DFT results

Calculations on substitutional As on the S site (next to 5 Gd) in gadolinium disulfide [P2$_{1}$/c] (substituted fraction x = 1/16) with DFT-r2SCAN yield a max. atomic spin moment m$_{s}$ of 6.807 Bohr magnetons.

With DFT-r2SCAN, we obtain for a neutral Rh-on-Cr antisite in PdPtRhCr [Pm] (simulation box of 32 atoms) an average outward displacement of the defect's nearest neighbors of 0.007 Å and a displacement d$_{max}$ of the most displaced host atom of 0.038 Å.

With DFT-r2SCAN, we obtain for the (11$\bar{2}$0) surface of IrCuK$_{2}$H$_{6}$ [P$\bar{3}$m1] (film thickness 11.3 Å) a VBM depth below vacuum of 3.4 eV.

Calculations on I substituting for Po in K3TaSe2Po2 [Fmm2] (1 in 8) with TASK yield a M$_{tot}$ per cell of 1 Bohr magnetons and a max. atomic spin moment m$_{s}$ of 0.784 Bohr magnetons.

With HISS, we obtain for Ta2Nb2Ru [C2/m] a DOS within ~0.4 eV of E$_{F}$ of 0.463 states/eV per atom.

Calculations on Ge$_{2}$TiSiO$_{8}$ [Pmmm] with rigid-ion Morse (force field) yield a polycrystalline transverse sound velocity of 5.356 km s⁻¹ and a Debye temperature Θ$_{D}$ from the average sound velocity of 841.4 K.

Calculations on the (100) surface of NpAl4 [Imma] (4.4 Å film) with PBEsol+SOC (remark: not the ground state) yield a vacuum work function of 3.7 eV.

Calculations on Ti2CuSn [P4/mmm] with DFT-r2SCAN yield a DOS within ~0.4 eV of E$_{F}$ of 0.949 states/eV per atom.

With DFT-r2SCAN, we obtain for HgMgTe$_{2}$ [I$\bar{4}$2d] an atomic volume of 35 Å³/atom.

With OFR2, we obtain for AgNCO [R-3] (remark: doubtful: it includes the strain energy of another functional's geometry) a formation enthalpy of 0.4 eV atom⁻¹.

With DFT-PBEsol, we obtain for substitutional Fe on the Ga site in hexagonal GaYO$_{3}$ [P6$_{3}$cm] (substituted fraction x = 1/6) an energy of substitution of 1.9 eV.

Calculations on a neutral N monovacancy in Ni$_{2}$CoMgN [P4/mmm] (30-atom supercell, elemental reference states) with DFT-r2SCAN yield a defect formation enthalpy ΔH$_{f}$ of 1.2 eV.

Calculations on Ga$_{2}$Ba$_{3}$ [P4/mbm] with DFT-PBEsol yield a DOS within ~0.4 eV of E$_{F}$ of 1.234 states/eV per atom.

Calculations on substitutional C on the N site (site 1 of 2) in MoNb$_{4}$HfN$_{6}$ [R3] (doped with 16.7% carbon) with DFT-r2SCAN yield a unit-cell edge length a of 5.187 Å, a lattice parameter c of 16.62 Å, a mean distance between the dopant and its 6 nearest neighbours of 2.206 Å and a ΔV/V (per-atom volumes) of 0.668 %.

Calculations on CuCo$_{5}$Ni$_{5}$ [Cm] with DFT-r2SCAN (remark: doubtful: it includes the strain energy of another functional's geometry) yield a formation enthalpy of 0.0 eV atom⁻¹.

With r2SCAN+D4, we obtain for the (010) surface of B$_{3}$NPAs [Cm] (film thickness 8.9 Å) a VBM depth below vacuum of 5.6 eV.

With DFT-PBEsol, we obtain for Al$_{3}$Cu$_{3}$Ni$_{3}$Nb$_{2}$Ti [Imm2] a polycrystalline longitudinal sound velocity of 6.008 km s⁻¹, a polycrystalline transverse sound velocity of 2.910 km s⁻¹ and a Debye temperature Θ$_{D}$ from the average sound velocity of 412.4 K.

With HISS, we obtain for the (110) surface of CoRh [P4/mmm] (film thickness 9.2 Å) (remark: doubtful: it includes the strain energy of another functional's geometry) a surface energy γ of 1.5 J/m².

With rev-vdW-DF2, we obtain for a 2D sheet of Ti$_{2}$ZrHfSe$_{8}$ [C2/m] (2-layer slab) a vacuum work function of 5.6 eV.

With DFT-HSE06, we obtain for the (001) surface of stannous sulfide [P4/nmm] (film thickness 23.0 Å) a calculated min. direct gap of 1.031 eV. When bulk SnS (alpha-SnS, orthorhombic Pnma) is measured, the smallest direct gap is 1.3 eV (single crystal, 300 K, spectroscopic ellipsometry).

Calculations on the (100) surface of GaInAs$_{2}$ [P$\bar{4}$m2] (film thickness 10.4 Å) with DFT-PBEsol yield a surface energy γ of 0.6 J/m².

With DFT-PBEsol, we obtain for a neutral Mg-on-Cd antisite (site 3 of 4) in MgCd2SeTe2 [Cm] (36-atom cell, from the pure elements) a defect formation enthalpy ΔH$_{f}$ of -1.1 eV.

Calculations on substitutional Cl on the S site (next to 3 Mg and 1 Zn) in Zn$_{3}$Mg$_{2}$S$_{5}$ [Imm2] (substituted fraction x = 1/15) with r2SCAN+D3(BJ) yield a calculated largest gap near E$_{F}$ of 2.841 eV and a calculated energy gap between occupied and unoccupied states of 0.000 eV.

With AM05, we obtain for Sr3SeTe2 [Immm] a calculated min. direct gap of 2.683 eV.

With DFT-HSE06, we obtain for Al$_{4}$GaN$_{5}$ [Immm] an atomic volume of 8 Å³/atom.

Calculations on a neutral Ti monovacancy in TiZrMg$_{2}$N$_{4}$ [P2/m] (48-atom supercell, elemental reference states) with DFT-HSE06 (remark: doubtful: it includes the strain energy of another functional's geometry) yield a defect formation enthalpy ΔH$_{f}$ of 12.9 eV.

Calculations on a neutral O monovacancy (next to 2 Mg and 2 Zn) in Zn$_{2}$CdMgO$_{4}$ [Pmm2] (32-atom supercell, elemental reference states) with r2SCAN+D3(BJ)-ATM yield a defect formation enthalpy ΔH$_{f}$ of 5.2 eV.

With DFT-HSE06, we obtain for substitutional In on the Ge site in Hf$_{5}$Ge$_{3}$ [P6$_{3}$/mcm] (substituted fraction x = 1/12) an energy of substitution of 1.7 eV.

With MS-PBEl, we obtain for substitutional Ti on the Pd site in δ-Al$_{3}$Pd$_{2}$ [P$\bar{3}$m1] (substituted fraction x = 1/18) (remark: doubtful: it includes the strain energy of another functional's geometry) an energy of substitution of 3.2 eV.

Calculations on Cu$_{2}$MgBa [P6$_{3}$/mmc] with PET-MAD-S 1.6 (machine-learned potential) yield an atomic volume of 25 Å³/atom.

With DFT-PBEsol, we obtain for substitutional Zn on the Cu site in Al$_{3}$Cu$_{2}$PdZr$_{3}$ [P$\bar{6}$2m] (substituted fraction x = 1/12) an energy of substitution of -0.2 eV.

Calculations on the (001) surface of TiNbSi4 [C2/m] (14.3 Å film) with DFT-PBEsol yield a DOS within ~0.2 eV of E$_{F}$ of 0.448 states/eV per atom.